Ba₃Pb₃Ta₄S₁₆ [C2/m] / DFT-PBEsol / formation energy per atom -1.07 eV/atom
Li₂Cd₂NP [R3m] / PET-OMat-S (machine-learned potential) / formation energy per atom -0.18 eV/atom
VOTe [Cmmm] / DFT-PBEsol / formation energy per atom -1.23 eV/atom
GaB₃N₃P [Pmm2] / PET-OMat-S+D3(BJ) (machine-learned potential) / formation energy per atom -0.40 eV/atom
Ag2In [P63/mmc] / DFT-PBEsol / formation energy per atom -0.03 eV/atom
ordered Na₀.₅Li₀.₅Cl [P4/mmm] / DFT-PBE / formation energy per atom -1.80 eV/atom
cubic BaFeO₃ [Pm-3m], ferromagnetically ordered / BLYP / formation energy per atom -2.15 eV/atom
Sm5Fe2Bi6 [Pbam] / DFT-PBE / formation energy per atom -0.47 eV/atom
zinc-blende WN / DFT-PBEsol / formation energy per atom 0.07 eV/atom; vs lab value: WN (phase not stated): formation enthalpy = -24 kJ/mol
Mo₂NbN₃ [P-6] / SevenNet-0 (machine-learned potential) / formation energy per atom -0.41 eV/atom
2H-SiC, initial structure: wurtzite / DFT (LDA) (remark: doubtful: it includes the strain energy of another functional's geometry) / formation energy per atom -0.24 eV/atom; vs lab value: SiC (β, cubic, F-43m): formation enthalpy = -65.3 kJ/mol (298 K)
Sb₂Te₃ [Pnma] / LAK (remark: doubtful: it includes the strain energy of another functional's geometry) / formation energy per atom 0.04 eV/atom; vs lab value: Sb2Te3 (R-3m): formation enthalpy = -59.05 kJ/mol, or -0.1224 eV/atom (powder, 298 K, EMF with glycerol electrolyte)
ZnGe₂HfO₅ [P3m1] / rVV10 / formation energy per atom -1.86 eV/atom
TiZn [P-6m2] / DFT-r2SCAN (remark: doubtful: it includes the strain energy of another functional's geometry) / formation energy per atom 0.00 eV/atom
PbGeSi4N8 [I-4] / DFT-PBEsol / formation energy per atom -0.58 eV/atom
CSiO₄ [F-43m] / DFT-PBE / formation energy per atom -1.65 eV/atom
TlGaAs₂ [P4/mmm] / DFT-PBEsol / formation energy per atom 0.25 eV/atom
Sc₂Ge₂Te₅ [P-3m1], P-3m1-type order, 43% pairs of dissimilar atoms / DFT (LDA) (remark: doubtful: it includes the strain energy of another functional's geometry) / formation energy per atom -0.66 eV/atom
MgZnFe2F10 [C2] / LAK (remark: not the ground state; doubtful: it includes the strain energy of another functional's geometry) / formation energy per atom -2.99 eV/atom
orthorhombic GeS [Pnma] / DFT-PBEsol (remark: doubtful: it includes the strain energy of another functional's geometry) / formation energy per atom -0.32 eV/atom; vs lab value: formation enthalpy = -69 kJ/mol (orthorhombic)
GaPb₂BiO₆ [Fm-3m] / SevenNet-l3i5 (machine-learned potential) / formation energy per atom -1.09 eV/atom
B₆P [R-3m] / PET-MAD-S 1.6+D3(BJ) (machine-learned potential) / formation energy per atom -0.34 eV/atom; vs lab value: formation enthalpy = -129.7 kJ/mol (298 K, from white phosphorus; uncertainty up to 25 kcal/mol; assumed Debye temperature used, vapour equilibrium)
Mg₂AgGe [F-43m] / PBE+D3 (remark: doubtful: it includes the strain energy of another functional's geometry) / formation energy per atom -0.13 eV/atom
Sn2Re2SeTe7 [P3m1] / r2SCAN+rVV10 / formation energy per atom 0.13 eV/atom
Co₂AlSb [Pmn2₁] / MACE-MPA-0 (machine-learned potential) / formation energy per atom -0.16 eV/atom
antiperovskite MgCNi₃ / MACE-MPA-0 (machine-learned potential) / formation energy per atom -0.16 eV/atom
Pb₂CaMoO₆ [Fm-3m] / DFT-r2SCAN / formation energy per atom -2.04 eV/atom
Ba2LaSbO6 [C2/m] / WC / formation energy per atom -2.72 eV/atom
Rb₄RuS₄ [P-43m] / PET-OMat-S (machine-learned potential) / formation energy per atom -0.73 eV/atom
spinel CdCr₂S₄ [Fd-3m], ferromagnetically ordered / DFT-PBE (remark: doubtful: it includes the strain energy of another functional's geometry) / formation energy per atom -0.87 eV/atom
Nb₃MoS₂Se₆ [P3m1] / DFT (LDA) (remark: doubtful: it includes the strain energy of another functional's geometry) / formation energy per atom -0.91 eV/atom
ZrN [P63/mmc] / DFT-PBE (remark: doubtful: it includes the strain energy of another functional's geometry) / formation energy per atom -1.71 eV/atom; vs lab value: ZrN (Fm-3m): formation enthalpy = -87 kcal/mol, or -1.89 eV/atom (298 K)